| Formula | Symmetry | System | experiment | Theory | Remark | Atomic volume [Å^3/atom] |
|---|---|---|---|---|---|---|
| trigonal AlBNAs | P3m1, #156 | P = 5 GPa | - | PET-OMat-S (machine-learned potential) | - | 12.3 |
| monoclinic ZnCdW₂O₈ | P2, #3 | uniaxial [100] strain of -0.8% | - | r2SCAN | - | 11.8 |
| PbV3Ge4 | Amm2 | - | - | SevenNet-0 (machine-learned potential) | doubtful: it relaxed to a cell whose proportions differ from the given one's by over 8% | 17.1 |
| WMo2Ni2 | C2/m | -1% uniaxial strain along [100] | - | PET-OMat-S (machine-learned potential) | - | 13.8 |
| KNaCrF5 | Cmcm | - | - | PBE+U | - | 15.3 |
| hexagonal AuCd | P6₃/mmc, #194 | - | AuCd (Pm-3m): volume 18.30 Å³/atom (diffraction) | PBEsol | - | 21.7 |
| FeCo2 | P-6m2 | +2.4% biaxial strain in the (0001) plane | - | PET-OMat-S (machine-learned potential) | - | 10.8 |
| CdZnTe2 | P-4m2 | - | - | PET-OMat-S (machine-learned potential) | - | 32.8 |
| wurtzite AlSb | - | Cmc2₁ starting structure | AlSb (F-43m): volume 28.86 Å³/atom (diffraction) | PBE | - | 30.1 |
| Sn3SiGe4 | Cm | -1% biaxial strain in the (001) plane | - | PBE | - | 27.5 |
| WSe3 | P-421m | - | - | PET-MAD-S 1.6 (machine-learned potential) | doubtful | 38.7 |
| HfTi8 | Amm2 | - | - | PBEsol | - | 16.9 |